With PBEsol, we obtain for Zn2RhCa [R3m, no. 160] a DOS within ~0.2 eV of EF of 0.506 states/eV per atom, a Fermi-surface average of vF of 4.619 10⁵ m/s, a GH of 24.15 GPa, a VRH Young's modulus of 64.23 GPa, an elastic stiffness constant C11 of 141.9 GPa and an elastic stiffness constant C12 of 81.19 GPa.
Calculations on GaZn3Ca [I4mm, no. 107] with LDA yield a DOS within ~0.2 eV of EF of 0.395 states/eV per atom.
With PBEsol, we obtain for MoRu [P-6m2] a DOS within ~0.2 eV of EF of 0.894 states/eV per atom, a Fermi-surface average of vF of 5.103 10⁵ m/s, a Drude plasma energy ħω_p averaged over directions of 7.321 eV, a Drude ħω_p (ab-plane component) of 7.644 eV, a c-axis Drude plasma frequency of 6.626 eV and a direction-averaged resistivity scaling figure of merit (ρ0λ) of 5.871 10⁻¹⁶ Ω m².
Calculations on MoPd2 [Cmcm] with vdW-DF3-opt1 yield a DOS within ~0.2 eV of EF of 0.568 states/eV per atom.
With HSE06, we obtain for Pt2Ta [Immm, no. 71] a DOS within ~0.2 eV of EF of 0.418 states/eV per atom, a Fermi-surface average of vF of 7.433 10⁵ m/s, a GH of 115.8 GPa, a VRH Young's modulus of 305.4 GPa, a Hill-averaged Poisson ratio of 0.318 and an aggregate compressional wave velocity VP of 4.645 km s⁻¹.
Calculations on Sc2HfN3 [Immm] with rMS-RPBEl yield a DOS within ~0.2 eV of EF of 0.174 states/eV per atom.
With LDA, we obtain for CdZr4Sc [Cmmm, no. 65] (keeping the ScZr4In lattice) (remark: doubtful: the average over energy may be far from the value at the Fermi level itself, and can even change the other way) a DOS within ~0.2 eV of EF of 1.284 states/eV per atom.
With rVV10, we obtain for Ti2Ru3Ga [P4/mmm] (remark: doubtful) a DOS within ~0.2 eV of EF of 0.484 states/eV per atom.
Calculations on Sn2Ag [Fm-3m, no. 225] ((111) in-plane biaxial strain of +1.6%, no out-of-plane cell relaxation) with vdW-DF (remark: doubtful) yield a DOS within ~0.2 eV of EF of 0.650 states/eV per atom and a Fermi-surface average of vF of 9.129 10⁵ m/s.
With LDA, we obtain for AuCu [Pmmn] a DOS within ~0.2 eV of EF of 0.269 states/eV per atom and a Fermi-surface average of vF of 9.780 10⁵ m/s.
Calculations on Mn3Nb2Sc [P4/mmm, no. 123] (4 GPa) with HSE06 (remark: doubtful: the cells may be in different spin or electronic states, so their differences needn't come from the stated change) yield a DOS within ~0.2 eV of EF of 0.528 states/eV per atom, a spin polarization around the Fermi energy of -10.61 % and a highest spin magnetic moment among all atomic sites of 3.812 μ_B.
Calculations on VTiGe4 [C2/m] with PBEsol yield a DOS within ~0.2 eV of EF of 0.564 states/eV per atom, a GH of 91.50 GPa, a VRH Young's modulus of 223.0 GPa, a Hill-averaged Poisson ratio of 0.218, an aggregate compressional wave velocity VP of 5.945 km s⁻¹ and a transverse elastic wave velocity in the polycrystal of 3.568 km s⁻¹.
Calculations on AuNbZr2N [P4/mmm, no. 123] with WC yield a DOS within ~0.2 eV of EF of 0.598 states/eV per atom.
Calculations on Au2SbTe [P-6m2, no. 187] (keeping the Cu2SbTe lattice) with PBEsol yield a DOS within ~0.2 eV of EF of 0.317 states/eV per atom, a Drude plasma energy ħω_p averaged over directions of 8.006 eV, a Drude ħω_p (ab-plane component) of 7.840 eV, a c-axis Drude plasma frequency of 8.328 eV, a direction-averaged resistivity scaling figure of merit (ρ0λ) of 9.765 10⁻¹⁶ Ω m² and a bulk resistivity × MFP, basal plane of 10.11 10⁻¹⁶ Ω m².
Calculations on PdLa2Si3 [Pmm2, no. 25] ((001) plane strained biaxially by +1%) with TASK yield a DOS within ~0.2 eV of EF of 0.304 states/eV per atom.
With PBEsol, we obtain for Zn2TaSi [P4/mmm, no. 123] a DOS within ~0.2 eV of EF of 0.465 states/eV per atom, a Fermi-surface average of vF of 5.786 10⁵ m/s, a GH of 62.39 GPa, a VRH Young's modulus of 164.2 GPa, an elastic stiffness constant C11 of 230.9 GPa and an elastic stiffness constant C12 of 118.7 GPa.
With PBEsol, we obtain for Sn2MoNb5 [P-4m2, no. 115] a DOS within ~0.2 eV of EF of 1.124 states/eV per atom.
With LDA+SOC, we obtain for CoW [Pmma, no. 51] a DOS within ~0.2 eV of EF of 0.843 states/eV per atom and a Fermi-surface average of vF of 3.712 10⁵ m/s.
With LDA, we obtain for NiFeSi8 [Cmmm, no. 65] a DOS within ~0.2 eV of EF of 0.216 states/eV per atom.
With LDA, we obtain for body-centered cubic vanadium (initialized in the R-3m phase) a DOS within ~0.2 eV of EF of 1.694 states/eV per atom, a Fermi-surface average of vF of 4.219 10⁵ m/s, a GH of 25.40 GPa, a VRH Young's modulus of 73.24 GPa, an elastic stiffness constant C11 of 311.4 GPa and an elastic stiffness constant C12 of 157.7 GPa. Experimentally, V (Im-3m) has a shear modulus of 48.1 GPa (ultrasonic), a Young's modulus of 127 GPa, a C11 of 228 GPa (cubic, single crystal, 293 K) and a C12 of 119.4 GPa (0 K, adiabatic).
With MS-PBEl, we obtain for Pb3SiGe4 [Amm2, no. 38] a DOS within ~0.2 eV of EF of 0.150 states/eV per atom.
Calculations on AgZr2Al [P4/mmm] with r²SCAN yield a DOS within ~0.2 eV of EF of 0.802 states/eV per atom, a Fermi-surface average of vF of 3.622 10⁵ m/s, a GH of 44.39 GPa, a VRH Young's modulus of 117.3 GPa, an elastic stiffness constant C11 of 136.6 GPa and an elastic stiffness constant C12 of 93.51 GPa.
Calculations on copper aluminum ditelluride [R3m, no. 160] ([1-100] axis strained uniaxially by +3%) with rev-vdW-DF2 yield a DOS within ~0.2 eV of EF of 0.109 states/eV per atom.
Calculations on AgCu2Y3 [P4/mmm, no. 123] with HISS+SOC yield a DOS within ~0.2 eV of EF of 0.495 states/eV per atom.